Computed values

Calculations on TiNb₂Mo (F4̄3m) with r²SCAN yield a total magnetic moment per atom of 0.00 μB per atom.

Calculations on DyY₂Ni (Pnma) with r²SCAN (remark: 4f moments left out) yield a total magnetic moment per atom of 0.17 μB per atom.

With r²SCAN, we obtain for Y2Mn2O7 (Fd-3m) a total magnetic moment per atom of 0.55 μB per atom. Experiment gives Y2Mn2O7 (Fd-3m) a saturation moment per atom of 0.4818 μB (powder, 5 K, magnetization versus field).

With r²SCAN, we obtain for La₂Au₃In₅ (Cmc2₁) a total magnetic moment per atom of 0.00 μB per atom.